Calculated properties

We ran LDA (VWN) on CdGeI4 (C2/m) (at 8 GPa) and found that its calculated smallest direct gap is 1.800 eV.
We ran LDA on cubic double perovskite Ba2YNbO6 ([111] axis strained uniaxially by -0.5%) and found that its calculated smallest direct gap is 2.992 eV. In the lab, unstrained Ba2YNbO6 (Fm-3m) shows a band gap of 3.8 eV (powder, diffuse reflectance).
We ran PBEsol on PbCdF4 (P4/mmm) (P = 15 GPa) and found that its calculated smallest direct gap is 3.772 eV.
When Pb5SnS3Te3 (P3m1) is calculated with rev-vdW-DF2, the calculated smallest direct gap is 0.424 eV.
We ran M05-2X on Rb2MgIBr3 (Immm) and found that its calculated smallest direct gap is 7.254 eV.
We ran LDA on Hf3PtS2Se6 (P2/m) (+1% uniaxial strain along [010]) (remark: doubtful: the gap is so narrow that the bands may be crossed or inverted) and found that its calculated smallest direct gap is 0.202 eV.
We ran LDA on BSe (Fmm2) and found that its calculated smallest direct gap is 2.949 eV.
We ran HSE06+D3 on LaSiTe3 (P-31m) and found that its calculated smallest direct gap is 1.709 eV.